{"formula": "BeIn2Se4", "sg": "I-42m", "xc": "HSE06", "computed band gap [eV]": 1.96}
{"formula": "triclinic Al6In17SbO36", "sg": "P1, No. 1", "xc": "HSE06", "computed band gap [eV]": 1.61}
{"formula": "trigonal Sr3YMg8P8O32", "sg": "P3, No. 143", "xc": "PBE0", "computed band gap [eV]": 1.56}
{"formula": "monoclinic AlGa2AsTe3", "sg": "Pc, No. 7", "xc": "r2SCAN+rVV10", "computed band gap [eV]": 0.72}
{"formula": "olivine magnesium orthogermanate", "xc": "DD-r2SCANH with spin-orbit coupling", "computed band gap [eV]": 7.41, "observed": "Mg2GeO4 (spinel, Fd-3m): optical gap = 5.1 eV (film, spectroscopic ellipsometry)"}
{"formula": "scheelite-type BiLiF4", "xc": "HSE06", "computed band gap [eV]": 6.28}
{"formula": "tetragonal Ga2CuAgSe4", "sg": "I-4, No. 82", "xc": "an optimally tuned hybrid with spin-orbit coupling", "computed band gap [eV]": 1.53}
{"formula": "monoclinic Ti3Sr2O8", "sg": "C2/m, No. 12", "xc": "HSE06", "computed band gap [eV]": 4.55}
{"formula": "trigonal V7Ga8BiO24", "sg": "P-3m1, No. 164", "xc": "r2SCAN+U", "computed band gap [eV]": 1.00}
{"formula": "rhombohedral CuGePSe", "sg": "R3m, No. 160", "xc": "HSE06", "computed band gap [eV]": 0.00}
{"formula": "orthorhombic Dy2TeS2", "sg": "Pnma, No. 62", "xc": "HSE06", "remark": "4f levels left out", "computed band gap [eV]": 0.70}
{"formula": "AlTaO4", "sg": "Pbcn", "xc": "HSE06", "computed band gap [eV]": 5.01}
{"formula": "rhombohedral InBiSe3", "sg": "R3m, No. 160", "xc": "vdW-DF3-opt2", "computed band gap [eV]": 0.61, "observed": "InBiSe3 (alloy, R-3m): band gap = 0.85 eV (film, optical)"}
{"formula": "monoclinic CuGdS2", "sg": "P21/c, No. 14", "xc": "HSE06", "computed band gap [eV]": 2.28}
{"formula": "tetragonal BiGa2As", "sg": "I-42d, No. 122", "xc": "r2SCAN+rVV10", "computed band gap [eV]": 0.00}
{"formula": "Sn4TeS3", "sg": "Pm", "xc": "HSE06", "computed band gap [eV]": 0.73}
{"formula": "orthorhombic TiCa7N6", "sg": "Ibam, No. 72", "xc": "r²SCAN", "computed band gap [eV]": 1.68}
{"formula": "fergusonite lutetium niobate", "xc": "HSE06", "computed band gap [eV]": 5.30}
{"formula": "Tl3GdBr6", "sg": "C2", "xc": "r2SCAN+rVV10", "computed band gap [eV]": 2.88}
{"formula": "triclinic Hg7CaSr8S16", "sg": "P-1, No. 2", "xc": "DD-RSH-CAM with spin-orbit coupling", "computed band gap [eV]": 3.53}
{"formula": "chalcopyrite CuBS2", "xc": "DD-r2SCANH with spin-orbit coupling", "computed band gap [eV]": 2.79, "observed": "band gap = 3.61 eV (powder, UV-Vis diffuse reflectance)"}
{"formula": "orthorhombic ordered Ba0.75Ca0.25O", "sg": "Amm2, No. 38", "xc": "HSE06", "computed band gap [eV]": 3.75}
{"formula": "Au2SnSe3", "sg": "Cc", "xc": "HSE06", "computed band gap [eV]": 1.24}
{"formula": "Ba4TiRu3O12", "sg": "R-3m", "xc": "HSE06", "computed band gap [eV]": 1.34}
{"formula": "Cu2InAlTeS3", "sg": "P1", "xc": "HSE06", "computed band gap [eV]": 1.70}
{"formula": "monoclinic Ge3TeSe2", "sg": "C2/m, No. 12", "xc": "HSE06", "computed band gap [eV]": 0.11}
{"formula": "orthorhombic BaCsPS4", "sg": "Pnma, No. 62", "xc": "HSE06", "computed band gap [eV]": 3.47}
{"formula": "orthorhombic RbAs", "sg": "P212121, No. 19", "xc": "HSE06", "computed band gap [eV]": 1.25}
{"formula": "NaInS2", "sg": "I-42d", "xc": "DD-r2SCANH with spin-orbit coupling", "computed band gap [eV]": 3.93, "observed": "NaInS2 (R-3m): band gap = 2.3 eV"}
{"formula": "cubic Hf7ScO16", "sg": "Fm-3m, No. 225", "xc": "r²SCAN", "computed band gap [eV]": 0.00}
{"formula": "Ba15Zr4Ti12GeO48", "sg": "Cm", "xc": "HSE06", "computed band gap [eV]": 3.25}
{"formula": "trigonal Hf2N2S", "sg": "P-3m1, No. 164", "xc": "HSE06", "computed band gap [eV]": 1.76}